| Formula | Space group | System | Theory | Result | experiment |
|---|---|---|---|---|---|
| SrZrSi2O7 | P21/c | - | r2SCAN+rVV10 | computed band gap 5.55 eV | - |
| Pt5BaSi12 | C2/m | - | a learned potential, on slabs that it relaxed and DFT didn't | mean surface energy of the equilibrium shape, from slabs that a learned potential relaxed and DFT didn't 1.47 J/m²; share of the equilibrium shape on its main form of face, from slabs that a learned potential relaxed and DFT didn't 15 %; flatness of the equilibrium shape, from slabs that a learned potential relaxed and DFT didn't 1.15; elongation of the equilibrium shape, from slabs that a learned potential relaxed and DFT didn't 1.03; sphericity of the equilibrium shape, from slabs that a learned potential relaxed and DFT didn't 0.97 | - |
| AgMg2InS4 | I-42m | - | the study of doping limits (r2SCAN+rVV10, against HSE06's band edges) | n-type doping limit below the conduction-band bottom 0.82 eV; p-type doping limit above the valence-band top 1.10 eV; higher doping limit 1.10 eV | - |
| SrCu4Ga2 | I4/mmm | - | r2SCAN | net moment 0.00 μB per atom | - |
| Ba2GeSe4 | P21/m | - | r2SCAN+rVV10 | computed band gap 1.80 eV | - |
| CrFeLaCaO6 | Pc | - | r2SCAN | net moment 0.00 μB per atom | - |
| VMg6O8 | Fm-3m | - | HSE06 | computed band gap 2.95 eV | - |
| GaPt2Sr3 (101) | Pnma | - | r2SCAN | surface energy 0.51 J/m² | - |
| Ba2HfO4 | I4/mmm | - | PBE0 | net moment 0.00 μB per atom | - |
| rocksalt LaSb | - | - | PBEsol | shear modulus 31 GPa; Young's modulus 79 GPa | - |
| AlMgSiN3 | P21 | - | HSE06+D3 | energy of formation -1.46 eV per atom | - |
| NiY2BaO5 | Immm | - | r2SCANh | computed band gap 3.23 eV | band gap 2.3 eV (photoemission and inverse photoemission) |
| CrZrTe4 | P2/m | - | r2SCAN+rVV10 | density 6.33 g/cm³; energy above competing phases 51 meV/atom; cohesive energy 3.97 eV/atom; states at Fermi level 0.38 per eV per atom | - |
| AlY4Se2 | I4/mmm | - | r2SCAN | bulk modulus 64 GPa | - |
| RaSrAuSi3 | Fmmm | (111) surface | r2SCAN | work function 2.83 eV | - |
| SnNiO3 (0001) | R-3 | - | r2SCAN | surface energy 0.96 J/m² | - |